According to DFT-HSE06, ScTlS2O8 [P-3m1] has an average volume per atom of 16 Å³ per atom.

At the PET-OMat-S (machine-learned potential) level, PtPd2Tl [P4/mmm] shows an average volume per atom of 17 Å³ per atom.

According to DFT-r2SCAN, Pt7Ni [Fm-3m] (-1% uniaxial strain along [111]) (remark: doubtful) has an average volume per atom of 15 Å³ per atom.

At the MACE-MPA-0 (machine-learned potential) level, LuAgO2 [P63/mmc] shows an average volume per atom of 16 Å³ per atom.

According to DFT-r2SCAN, Ag2MgSe4Zr [I-4] has an average volume per atom of 27 Å³ per atom.

According to Stillinger-Weber (force field), Cd7STe6 [R3m] (-0.5% (0001) biaxial strain) has an average volume per atom of 32 Å³ per atom.

At the DFT-r2SCAN level, Al3As4In4P3 [R3m] (at p = 6 GPa) shows an average volume per atom of 23 Å³ per atom.

According to DFT-PBEsol, MgTi2B6 [P6/mmm] has an average volume per atom of 9 Å³ per atom.

According to PET-OMat-S (machine-learned potential), BiCuInNi3 [P3m1] has an average volume per atom of 15 Å³ per atom.

According to DFT-r2SCAN, As4Ga7Sb3 [R3m] has an average volume per atom of 25 Å³ per atom.

Measurements on C4H5BrN2O (P-1) at ambient pressure find a volume of 11.53 Å³/atom (293 K, diffraction). According to PET-OMat-S+D3(BJ) (machine-learned potential), C4H5BrN2O [P-1] (at 3 GPa) has an average volume per atom of 9 Å³ per atom.

At the TM level, K3SF [Pm-3m] shows an average volume per atom of 25 Å³ per atom.

At the r2SCAN+rVV10 level, Ag2CoSn4 [C2/m] shows an average volume per atom of 21 Å³ per atom.

At the DFT-PBEsol level, Cd4Mn6S3Se6Te [Pm] (ferromagnetic) shows an average volume per atom of 25 Å³ per atom.

In experiments on unstrained C10H14MgN4O8 (P-1), the volume is 9.69 Å³/atom (293 K, diffraction). According to HSE06+D3, C10H14MgN4O8 [P-1] (-1.5% (001) biaxial strain) has an average volume per atom of 9 Å³ per atom.

At the DFT-r2SCAN level, CsRbMg2Bi2 [P4mm] shows an average volume per atom of 38 Å³ per atom.